Calculated properties

Task: estimate the AM05 result for AlCuO₄Si (I2₁2₁2₁, no. 24) (P = 3 GPa).
Answer: volume 10.6 Å³ per atom

Measurements on Se4TiZr (P2/m) find a volume of 23.13 Å³/atom (diffraction).
Task: estimate the DFT-LDA result for Se₄TiZr (P2₁/m, no. 11).
Answer: volume 20.7 Å³ per atom